{"compound": "CdSnF6", "space_group": "P4/mmm", "experimental value": "CdSnF6 (R-3): volume = 15.06 Å³/atom (diffraction)", "method": "r²SCAN", "cell volume per atom [Å³ per atom]": 19}
{"compound": "magnesium sulfate (MgSO4)", "space_group": "I41/amd", "experimental value": "MgSO4 (Pnma): volume = 11.35 Å³/atom (diffraction)", "method": "PBEsol", "cell volume per atom [Å³ per atom]": 10}
{"compound": "Al2 Ga1 Rh1 Sc3 Sn2", "space_group": "Amm2", "method": "r²SCAN", "cell volume per atom [Å³ per atom]": 19}
{"compound": "Mn5 P8 Sc4 Ti6 Zr1", "space_group": "Cmm2", "method": "r²SCAN", "remark": "doubtful", "cell volume per atom [Å³ per atom]": 15}
{"compound": "V3Ru2", "space_group": "P4/mmm", "method": "MACE-MPA-0 (machine-learned potential)", "cell volume per atom [Å³ per atom]": 14}
{"compound": "Al2 W1 Zn1", "space_group": "I-4m2", "method": "PBEsol", "cell volume per atom [Å³ per atom]": 14}
{"compound": "Bi1 C1 Sc3", "space_group": "R-3m", "method": "r²SCAN", "cell volume per atom [Å³ per atom]": 19}
{"compound": "Hf2 In1 Mg1", "space_group": "P4/mmm", "method": "PBEsol", "cell volume per atom [Å³ per atom]": 21}
{"compound": "Ba1 Ca2 O1 Sb2 Sr1", "space_group": "Imm2", "method": "MACE-MPA-0 (machine-learned potential)", "cell volume per atom [Å³ per atom]": 30}
{"compound": "lutetium niobate (LuNbO4)", "space_group": "C2/m", "method": "HSE06", "cell volume per atom [Å³ per atom]": 15}
{"compound": "Ir1 Pb1 Sn3", "space_group": "Aem2", "method": "PBEsol", "cell volume per atom [Å³ per atom]": 23}
{"compound": "Sc3HfCu2", "space_group": "P4mm", "method": "SevenNet-l3i5 (machine-learned potential)", "cell volume per atom [Å³ per atom]": 19}